Computed values

| Formula | Space group | Functional | Cell volume per atom [Å^3/atom] | experiment |
|---|---|---|---|---|
| AlAg | P4/nmm, tetragonal | GGA-PBEsol | 16.3 | AlAg (R-3m): volume = 17.18 Å³/atom (diffraction) |